According to PBEsol, BaNaSi4 [P2/m] has a density of 3.214 g/cm³, a mean distance to the nearest neighbour of 2.626 Å, a lattice constant a of 5.335 Å, a lattice constant b of 3.959 Å, a lattice constant c of 6.678 Å and a β of the conventional cell of 92.75 °.

According to r2SCAN, ordered GeS₀.₇₅Se₀.₂₅ [R-3m, rhombohedral] (remark: doubtful: it includes the strain energy of another functional's geometry) has a formation energy of -0.14 eV/atom.

According to HSE06, an atomically thin sheet of CrOCl has an ionization energy of 7.40 eV.

At the r2SCAN level, TaNbO4 [Cmmm] shows a density of states within about 0.2 eV of the Fermi level of 0.473 states/eV per atom.

At the r2SCAN level, Ti₃IrSi₄ (titanium iridium silicide) [Pm, monoclinic] (-0.75% axial strain in the [100] direction) shows a volume of 14.3 Å³/atom.

According to PBE, SrCa₂CrBi₃ intermetallic [Cmce, orthorhombic] has a formation energy of -0.47 eV/atom.

In the lab, unstrained LaCrGe3 (hexagonal perovskite, P63/mmc) shows an ordered moment of 1.4 μB (for Cr, 5 K, neutron powder diffraction). At the r2SCAN level, LaCrGe₃ (lanthanum chromium germanide) [P6₃/mmc, hexagonal] (+3% strain along [11-20], no Poisson relaxation) shows a density of states within about 0.2 eV of the Fermi level of 0.432 states/eV per atom, a spin polarisation near the Fermi level of 41.20 % and a largest spin moment on one atom of 2.445 μB.

According to PBE, InGaB₂N₄ [R3m, rhombohedral] has a hole mass (harmonic mean over directions) of 0.512 m_e.

According to PBEsol, Ge₂SiN₄ [Pm, monoclinic] has a lattice constant a of 7.904 Å, a lattice constant b of 3.023 Å, a lattice constant c of 7.910 Å, a density of 4.652 g/cm³, a mean distance to the nearest neighbour of 1.785 Å and a β of the conventional cell of 120.0 °.

At the PBE0@PBE level, LaLuSi₂O₇ [C2, monoclinic] shows a calculated smallest direct gap of 7.521 eV.

According to PBEsol, NaLiFe2P2 [P4mm] (+1% biaxial strain in the (001) plane) has a strain normal to the (001) plane of -1.102 %.

When unstrained BN (cubic, F-43m) is measured, the static permittivity is 7.1 (300 K, IR reflectivity). At the PBE level, BN [F-43m] (-2.4% biaxial strain in the (001) plane, other dimensions held) shows a static dielectric constant of 6.7.

Experiment gives InN (Fm-3m) a bulk modulus of 170 GPa (rocksalt). At the LDA level, rock-salt InN [Fm-3m] shows a bulk modulus of 190 GPa.

Measurements on unstrained KMnF3 (perovskite, Pm-3m) find an ordered moment of 5 μB (for Mn). According to PBE, KMnF₃ (potassium manganese fluoride) [Pm-3m, cubic] (with the lattice vectors of KCuF₃) has a largest spin moment on one atom of 4.301 μB.

Experiment gives unstrained LiNbO3 (R3c) a smallest direct gap of 4.0 eV (single crystal, 298 K, direct transition). At the HSE06 level, ferroelectric LiNbO₃ ((0001) in-plane biaxial strain of -0.75%) shows a calculated smallest direct gap of 4.949 eV.

According to PBE, Bi4TeSe [P-3m1] has a volume of 33.8 Å³/atom.